| Formula | Symmetry | System | observed | Theory | Remark | Result |
|---|---|---|---|---|---|---|
| CdHgZn6Te8 | Cm, No. 8 | +3% uniaxial strain parallel to [010] | - | r2SCAN | - | computed smallest direct gap 1.013 eV |
| CsK2Cl3 | P-3m1 | - | - | GW (G0W0@r2SCAN) | - | computed smallest direct gap 8.045 eV |
| C6I6 | P2_1/c, No. 14 | -2.25% biaxial (001) strain at constant perpendicular cell length | - | r2SCAN+D3(BJ)-ATM | - | computed smallest direct gap 1.450 eV |
| Ga2PSb | Pmc2_1, No. 26 | - | - | LDA | doubtful: the gap is so narrow that the bands may be crossed or inverted | computed smallest direct gap 0.066 eV |
| C9H9ClO3 | P2_1, No. 4 | - | - | LDA | - | computed smallest direct gap 2.875 eV |
| YBi2Cu3O6 | C2/m, No. 12 | - | - | HSE06 | - | computed smallest direct gap 2.837 eV |
| WAlO4 | C2/m | - | - | v2-sregTM | - | computed smallest direct gap 1.293 eV |
| KAuSe | P4/nmm | - | - | PBEsol+SOC | doubtful: the gap is so narrow that the bands may be crossed or inverted | computed smallest direct gap 0.048 eV |
| Ag3AsO4 | P-43n, No. 218 | pressure: 2 GPa | Ag3AsO4 (P-43n) at ambient pressure: band gap = 1.6 eV (powder) | HSE06 | doubtful | computed smallest direct gap 1.314 eV |
| In2Al3N5 | C2/m, No. 12 | +2% biaxial (001) strain at constant perpendicular cell length | - | r2SCAN | - | computed smallest direct gap 2.619 eV |
| C22H8S6 | P-1, No. 2 | pressure: 0.5 GPa | - | r2SCAN+D3(BJ) | - | computed smallest direct gap 1.062 eV |
| C4H12Ag2N4O8Pt | P2_1/c, No. 14 | - | - | LDA | - | computed smallest direct gap 1.487 eV |
| Cs2PbZn2S4 | C2/m, No. 12 | +1.6% biaxial (001) strain at constant perpendicular cell length | - | HSE06 | - | computed smallest direct gap 2.618 eV; median ħω of optical transitions 6.152 eV |
| KCaClBr2 | Cmcm, No. 63 | - | - | PBEsol | - | computed smallest direct gap 4.621 eV |
| C4H16Cl6N2Pt | Immm, No. 71 | - | - | r2SCANh | - | computed smallest direct gap 3.416 eV |
| C10H8Br2Cl2N2Pd | P-1 | - | - | sX-LDA | - | computed smallest direct gap 3.865 eV; harmonic mean of the directional hole effective masses 1.557 m_0 |
| Ba2MgN6Si6O6 | R-3, No. 148 | - | - | mBJ | - | computed smallest direct gap 6.096 eV |
| Rb2AgF5 | P4/mmm, No. 123 | -1% uniaxial strain parallel to [100] | - | HSE06 | doubtful | computed smallest direct gap 0.450 eV |
| weberite-type La3NbO7 | Pnma, No. 62 | -2.4% biaxial strain parallel to (100) | - | PBEsol | - | computed smallest direct gap 2.868 eV |
| NaFeS2 | I-42d, No. 122 | - | - | HSE06 | - | computed smallest direct gap 2.738 eV; maximum site-projected spin moment 3.760 μB |
| C28H30O2S2 | P-1 | at 4 GPa | - | DD-RSH-CAM | - | computed smallest direct gap 2.205 eV |
| Cs2CdGeO4 | I-4, No. 82 | - | - | rMGGAC | - | computed smallest direct gap 3.665 eV |
| ZnN2O6 | Pa-3 | - | - | HSE06@PBE | - | computed smallest direct gap 5.596 eV |
| Rb2TiBrCl5 | I4mm, No. 107 | +0.75% uniaxial strain parallel to [110] | - | HSE06 | - | computed smallest direct gap 3.201 eV; energy relative to the unstrained structure 0.025 meV/atom; σ (uniaxial, tension positive) 0.068 GPa |